Simulation summary

[MACE-MPA-0 (machine-learned potential)] Pd3Au3Al2 in R-3m: formation energy per atom = -0.45 eV atom⁻¹
[DFT (r2SCAN)] rhombohedral antimony in R-3m, No. 166: volume per atom = 31.6 Å^3/atom [measured: volume 29.96 Å³/atom (4 K, diffraction)]